DFT results

According to DFT (r2SCAN), Zr₃MgC₂ (P6₃/mmc) has an atomic volume of 17.2 Å3/atom.

According to DFT (r2SCAN), B-tantala (C2/c) has an atomic volume of 12.0 Å3/atom. When Ta2O5 (Pmmm) is measured, the volume is 12.73 Å³/atom (diffraction).

At the r2SCAN+rVV10 level, Sm₆Ge₃Se₁₄ (P3) shows an atomic volume of 24.9 Å3/atom.

At the DFT (r2SCAN) level, Pb2TeS (R-3m) shows an atomic volume of 30.5 Å3/atom.